r2SCAN+rVV10 run on Co2TaGa (space group Fm-3m), (211) surface finished: γ_surf = 3.22 J/m^2
the study of adsorption in HSE06 (starting from r2SCAN's structures) run on HfPt2Cu (space group Pmmn), (001) surface finished: HSE06 adsorption energy of CO = -0.861 eV
DFT (PBEsol) run on CrNi27Si26 (space group Pm-3m), (110) surface finished: electron work function = 4.79 eV
r2SCAN+rVV10 run on In2AgAsSe2 (space group I-4m2, no. 119) finished: E_form = -0.44 eV per atom
r2SCAN meta-GGA run on GaMn3Cr2 (space group P-3m1, no. 164) finished: E_form = -0.09 eV per atom
r2SCAN meta-GGA run on Co11Ti2 (space group R-3m, no. 166) finished: largest atomic magnetic moment = 1.98 Bohr magnetons, spontaneous magnetization = 1.25 T, modulus of the electron spin polarization P(E_F) = 48 %
r2SCAN+rVV10 run on Sc5NS4 (space group Immm, no. 71) finished: crystal elongation from the Wulff construction = 1.04, flatness of the Wulff polyhedron = 1.012, area fraction of the dominant facet family in the Wulff shape = 64 %, average surface energy γ_avg of the Wulff particle = 0.80 J/m^2, ΔE_f (5 nm particle) = -1.969 eV per atom, Wadell sphericity of the Wulff polyhedron = 0.81
r2SCAN meta-GGA run on Ni3Fe2 (space group Cmmm, no. 65) finished: E_form = -0.11 eV per atom
r2SCAN meta-GGA run on Hf3ScN4 (space group Pm-3m, no. 221), S_{i} defect finished: total magnetic moment of the cell with one extra S atom relative to the pristine cell = 0.00 Bohr magnetons
r2SCAN+rVV10 run on PrNaF4 (space group P1, no. 1) finished: E_form = -3.99 eV per atom [experiment: PrNaF4 (alloy, P-6): formation enthalpy = -2290 kJ/mol (298 K, oxide melt solution calorimetry)]
r2SCAN+rVV10 run on Zn2CdSe3 (space group Cc, no. 9) finished: E_form = -0.79 eV per atom
r2SCAN meta-GGA run on Al4Co (space group Cmmm, no. 65) finished: compression modulus = 118 GPa
DFT (PBEsol) run on Nb2Se (space group C2/m, no. 12), (001) surface plane finished: γ_surf = 0.80 J/m^2
r2SCAN meta-GGA run on CdBaSbF (space group P4/nmm, no. 129) finished: electronic contribution to the dielectric constant from r2SCAN = 8.01
r2SCAN meta-GGA run on Co2SrAs2 (space group I4/mmm, no. 139), (001) surface plane finished: adsorption energy E_ads of O at the r2SCAN level = -0.571 eV
r2SCAN meta-GGA run on Ag3AsS4 (space group Pmn2_1, no. 31), V_{S}⁰ defect, S-rich limit finished: E_f = 0.61 eV